Calculated properties

At the PET-MAD-S 1.6 (machine-learned potential) level, ordered In0.75Al0.25As0.75Sb0.25 (Pm, monoclinic) shows a volume per atom of 28.5 Å^3/atom. At the PBEsol+D3(BJ) level, MgCaSrS3 (C2/c, monoclinic) shows a volume per atom of 21.6 Å^3/atom. At the AM05 level, SnAuCu (I4mm, tetragonal) shows a volume per atom of 17.3 Å^3/atom. According to PET-MAD-S 1.6 (machine-learned potential), MoPt (Pmma) (+0.5% uniaxial strain along [001]) has a volume per atom of 15.2 Å^3/atom. According to HSE06, NiIrSi2 (Pmm2, orthorhombic) has a volume per atom of 12.4 Å^3/atom. According to AM05, rock-salt TaC has a volume per atom of 10.9 Å^3/atom. Experiment gives TaC (Fm-3m) a volume of 11.04 Å³/atom (diffraction). At the PET-OMat-S (machine-learned potential) level, Cs2AgInCl6 double perovskite (Fm-3m) shows a volume per atom of 30.3 Å^3/atom. When it is measured, the volume is 28.68 Å³/atom (213 K, diffraction). At the r2SCAN level, TaZrN (P4/nmm, tetragonal) shows a volume per atom of 14.5 Å^3/atom.